DFT results

Crystal & Symmetry & Case & Method & Remark & Result & experiment \\
\hline
orthorhombic Ga$_{3}$In$_{5}$P$_{3}$As$_{5}$ & Pmm2 & neutral arsenic vacancy (site 4 of 4), supercell of 32 atoms & DSH & - & computed largest eigenvalue gap in the neighborhood of the Fermi level 0.563 eV; computed energy separation between the highest filled and lowest empty states 0.000 eV & - \\
Cs4Sn2BrCl3I4 & C2/m & - & HSE06 & - & volume per atom 44.8 Å^3/atom & - \\
cubic Co$_{6}$Ta$_{2}$B & Fm$\bar{3}$m & - & MACE-MPA-0 (machine-learned potential) & - & bulk modulus 243 GPa & - \\
monoclinic Au$_{4}$Yb & C2/m & lithium dopant on a gold site, 1 in every 24 substituted & r²SCAN & doubtful: two programs disagree under PBEsol & electronic DOS in a window of about ±0.4 eV centered on the Fermi energy 3.062 states/eV per atom & - \\
trigonal GaSF & P3m1 & ultrathin sheet, 1-layer & r2SCAN+D3(BJ) & - & energy of cleavage 0.47 J/m² & - \\
tetragonal Al$_{4}$AuPt$_{3}$La$_{2}$ & P$\bar{4}$m2 & neutral gold vacancy, supercell of 40 atoms & MVS & - & electronic DOS in a window of about ±0.4 eV centered on the Fermi energy 0.642 states/eV per atom & - \\
tetragonal InNbZr$_{2}$ & P4/mmm & - & PET-OMAD-S (machine-learned potential) & - & min. optical phonon freq. at Γ (imag. as negative) 118.4 cm^-1 & - \\
trigonal Pd$_{2}$ZrBaSb$_{2}$ & P$\bar{3}$m1 & - & PBEsol & - & elastic tensor component C$_{33}$ 85.69 GPa; elastic tensor component C$_{44}$ 29.60 GPa; Voigt-Reuss-Hill Poisson ratio ν$_{VRH}$ 0.347; longitudinal acoustic velocity (polycrystalline average) 3.718 km s⁻¹; aggregate shear-wave velocity V$_{S}$ 1.798 km s⁻¹; θ$_{D}$ from elastic constants 208.5 K & - \\
monoclinic Hg$_{2}$CdSe$_{3}$(0 1 0) surface & Cc & 19.5 Å thick film & HSE06 & doubtful: it includes the strain energy of another functional's geometry & surface formation energy 0.22 J/m² & - \\
orthorhombic AuTi$_{3}$C & Cmcm & - & rev-vdW-DF2 & - & electronic DOS in a window of about ±0.4 eV centered on the Fermi energy 0.789 states/eV per atom & - \\
rocksalt TiC & - & rhenium dopant on a titanium site, 1 in every 16 substituted & HSE06 & doubtful & substitution energy E$_{sub}$ 2.45 eV & - \\
cubic PbSr$_{7}$O$_{8}$ & Fm$\bar{3}$m & - & r2SCAN+rVV10 & - & hole eff. mass (directional harmonic avg.) 0.865 mₑ & - \\
rhombohedral BaSiF$_{6}$(11$\bar{2}$0) surface & R$\bar{3}$m & 7.2 Å thick film & HSEsol+SOC & - & computed bandgap energy 9.23 eV & - \\
orthorhombic NbFePb$_{2}$O$_{6}$ & Amm2 & neutral oxygen vacancy (next to 2 Fe), supercell of 30 atoms & HISS & not the ground state & total spin moment m$_{s}$ of the cell 13 μB; largest atomic spin magnetic moment 4.132 μB & - \\
BaCaHf2O6 & Imm2 & neutral O vacancy (site 3 of 3), 30-atom cell, from the pure elements & r2SCAN+rVV10 & - & formation enthalpy 7.14 eV & - \\
tetragonal Pd$_{12}$ZrSc$_{3}$ & P4/mmm & - & r2SCAN+SOC & - & electronic DOS in a window of about ±0.4 eV centered on the Fermi energy 0.530 states/eV per atom & - \\
In5Ga2P6As & P1 & neutral In vacancy (site 2 of 5), 28-atom cell, from the pure elements & r2SCAN+rVV10 & - & formation enthalpy 4.74 eV & - \\
Ge11Si & C2 & Sn substituting for Si, 1 in 4 & SevenNet-l3i5 (machine-learned potential) & - & substitution energy E$_{sub}$ 0.14 eV & - \\
tetragonal GaZnCu$_{2}$Te$_{4}$ & I$\bar{4}$2m & - & r²SCAN & - & unit-cell parameter a 5.964 Å; c-axis lattice parameter 12.13 Å & - \\
La6Co2Pd & - & (11-20) film, about 14 Å thick ({10-10} on the underlying hexagonal axes), with Y for the outermost La & HSE06 & - & work function 2.77 eV & - \\
tetragonal W$_{4}$TaSi$_{10}$ & I4/mmm & germanium dopant on a silicon site (site 5 of 5), 10% Ge substitution & r²SCAN & - & electronic DOS in a window of about ±0.4 eV centered on the Fermi energy 0.163 states/eV per atom & - \\
CaBi2O6 & P-31m & Ba substituting for Ca, 1 in 6 & r²SCAN & - & unit-cell parameter a 5.554 Å; c-axis lattice parameter 5.125 Å; average bond length at the dopant site (6 nearest neighbors) 2.601 Å; volume change per atom 3.233 % & - \\
orthorhombic Ni$_{4}$Pt$_{8}$VTa$_{3}$ & I222 & - & PBEsol & - & formation enthalpy -0.57 eV atom⁻¹ & - \\
CdZn3O4 & Pmn21 & Ag substituting for Cd, 1 in 4 & HSE06 & doubtful & computed largest eigenvalue gap in the neighborhood of the Fermi level 1.096 eV & CdZn3O4 (alloy, P63mc): band gap = 2.46 eV (film, near-band-edge luminescence) \\
tetragonal Pd$_{2}$Pt$_{5}$Mg(1 0 0) surface & I4/mmm & 9.7 Å thick film & BEEF-vdW & doubtful: it includes the strain energy of another functional's geometry & surface formation energy 1.75 J/m² & - \\
TiTa2Ru4Al & R-3m & (11-20) surface, 10.9 Å film & HISS & doubtful: it includes the strain energy of another functional's geometry & surface formation energy 2.93 J/m² & - \\
WMo2VTe8 & P3m1 & neutral Te interstitial, 36-atom cell & LDA & doubtful: the moment doesn't fit the electron count, so bands are partly filled on this k-mesh & total spin moment m$_{s}$ of the cell 2.579 μB; largest atomic spin magnetic moment 0.977 μB & - \\
HfIrGe & P63mc & neutral Ir vacancy, 36-atom cell & r²SCAN & - & electronic DOS in a window of about ±0.4 eV centered on the Fermi energy 0.501 states/eV per atom & - \\
Ba2SrAg & Pnma & - & r2SCAN+rVV10 & - & formation enthalpy -0.11 eV atom⁻¹ & - \\
PtNiAl3 & P3m1 & - & r²SCAN & - & electronic DOS in a window of about ±0.2 eV centered on the Fermi energy 0.191 states/eV per atom & - \\
trigonal MoWSi$_{4}$C$_{6}$ & P3m1 & aluminum dopant on a silicon site (site 1 of 4), 1 in every 16 substituted & PET-OMAD-S (machine-learned potential) & - & substitution energy E$_{sub}$ 0.83 eV & - \\
orthorhombic NiLaGe$_{2}$(0 0 1) surface & Cmcm & 8.4 Å thick film & r²SCAN & - & surface formation energy 1.14 J/m² & - \\